DFT results

- PbBi7PdGa15O36 (P1, No. 1): r²SCANh volume 12.9 Å³/atom
- BaAgC4 (P6/mmm, No. 191): r²SCAN+rVV10 shear modulus 53 GPa, Young's modulus 132 GPa
- K3GeTe3 (C2/c), interstitial H: the study of a defect (r²SCAN+rVV10, against HSE06's band edges) formation energy of interstitial H⁺ at the valence-band top 0.61 eV, defect's formation energy in mid-gap, under the growth that favours it 1.59 eV
- (019)-oriented Ru5Si4 surface (Pnma, No. 62): r²SCAN surface energy 2.05 J/m2
- Li8Cd4InSn2SbTe16 (P-4, No. 81): r²SCAN+rVV10 volume 32.7 Å³/atom
- LaAgO2 (R-3m): r²SCAN shear modulus 23 GPa, Young's modulus 64 GPa
- Tl3InTiGeO10 (Pmn21, No. 31): HSE calculated least direct gap 2.16 eV, calculated band gap with spin-orbit coupling 2.06 eV, density 8.56 g/cm³, energy above competing phases 23 meV/atom
- hexagonal BaAl2O4 (P63, No. 173): HSE calculated band gap 5.80 eV; vs lab value: optical gap 6.5 eV (roughly, at 10 K, by ultraviolet excitation spectroscopy, on a powder)